Simulation summary

Task: estimate the r2SCAN result for Ca$_{3}$PBr$_{3}$ (Pm-3m) (-1.5% [001] uniaxial strain, lateral dimensions fixed) (remark: without LO-TO splitting).
Answer: ω$_{max}$(Γ) 250 cm-1

Task: estimate the r2SCAN result for Mg$_{3}$HgSeTe$_{3}$ (Amm2).
Answer: m$_{e}$* 0.14 m₀

Q: What does PBEsol give for Hf$_{2}$Mg$_{2}$As$_{3}$P (Pm)?
A: The average volume per atom is 19.6 Å³ per atom.

Q: What does PBEsol give for Hg$_{2}$Be$_{2}$STe$_{3}$ (Pmm2) (-3% (001) biaxial strain, out-of-plane dimension fixed) (remark: without LO-TO splitting)?
A: The ω$_{max}$(Γ) is 521 cm-1.

Q: What does OFR2 give for NiIrMo$_{2}$ (Pmm2)?
A: The average volume per atom is 13.8 Å³ per atom.

Q: What does HSE06 give for Li$_{4}$Br$_{2}$IClF$_{4}$ (Amm2)?
A: The m$_{e}$* is 1.99 m₀.

Task: estimate the PET-OMAD-S (machine-learned potential) result for TiSe2 (Fd-3m).
Answer: average volume per atom 20.9 Å³ per atom
In the lab, TiSe2 (P-3m1) shows a volume of 21.80 Å³/atom (diffraction).

Q: What does r2SCAN give for SnO$_{2}$ (tin dioxide) (I-4)?
A: The one-third of the trace of the high-frequency dielectric tensor is 2.591, the n$_{∞}$ (orientational average) is 1.610 and the optical birefringence (extraordinary minus ordinary) is -0.001.
In the lab, SnO2 (P42/mnm) shows an electronic permittivity of 4.1 (approximate value) and a refractive index of 2 (at 589 nm). In the lab, SnO2 (cassiterite (tetragonal), P42/mnm) shows a size of the birefringence of 0.096.